Crystal  Symmetry  Method  Result  measured
LaDyRh2  Fm-3m  DFT (PBE)  ΔH_f -0.70 eV/atom  -
LuZr2O5F  Imm2  r²SCANh  ΔH_f -3.85 eV/atom  -
Co₅Ga₃Ti₃  P3m1, no. 156  DFT (PBE)  atomic volume 13.1 A^3/atom  -
U2ScRh5B2  P4/mbm  r2SCAN meta-GGA  maximum local magnetic moment 2.05 μ_B; net magnetization 0.37 T; absolute spin polarisation at the Fermi level 66 %; lowest energy among non-FM spin configurations, referenced to FM 4 meV per magnetic atom  -
SrHgSbH  P3m1  r²SCANh  magnetic moment per atom 0.00 μ_B/atom  -
FeAl3Si2  I-42m  r2SCAN meta-GGA  ΔH_f -0.09 eV/atom  -
AuDySn  F-43m, no. 216  r2SCAN meta-GGA  theoretical density 10.67 g cm⁻³; ΔE vs. competing phases -181 meV atom⁻¹  -
bismuth mononitride  P4/nmm, no. 129  r²SCAN+D4  ΔH_f 0.53 eV/atom  -
Lu3Ta2N6  I4/mmm  r2SCAN meta-GGA  magnetic moment per atom 0.00 μ_B/atom  -
AsFSr₂  R-3m, no. 166  r2SCAN meta-GGA  atomic volume 25.8 A^3/atom  -
Mg₅O₁₂Te₃  R3, no. 146  r²SCAN+rVV10  compression modulus 56 GPa  -
metallic rhodium  -  r2SCAN meta-GGA  atomic volume 13.7 A^3/atom  volume = 13.75 Å³/atom (diffraction)
NaHfI5  C2  r2SCAN meta-GGA  theoretical density 4.80 g cm⁻³; ΔE vs. competing phases 25 meV atom⁻¹; cohesive energy 3.12 eV/atom  -
BeN₂Zr  P2₁/c, no. 14  DFT (PBE)  ΔH_f -1.25 eV/atom  -
As₆Ba₃Mn₂Ni₄  I4mm, no. 107  r2SCAN meta-GGA  theoretical density 6.47 g cm⁻³; ΔE vs. competing phases 73 meV atom⁻¹; cohesive energy 3.98 eV/atom; DOS at the Fermi level 0.42 per eV per atom  -
potassium chromite  Fd-3m, no. 227  r²SCAN+U  magnetic moment per atom 0.75 μ_B/atom  -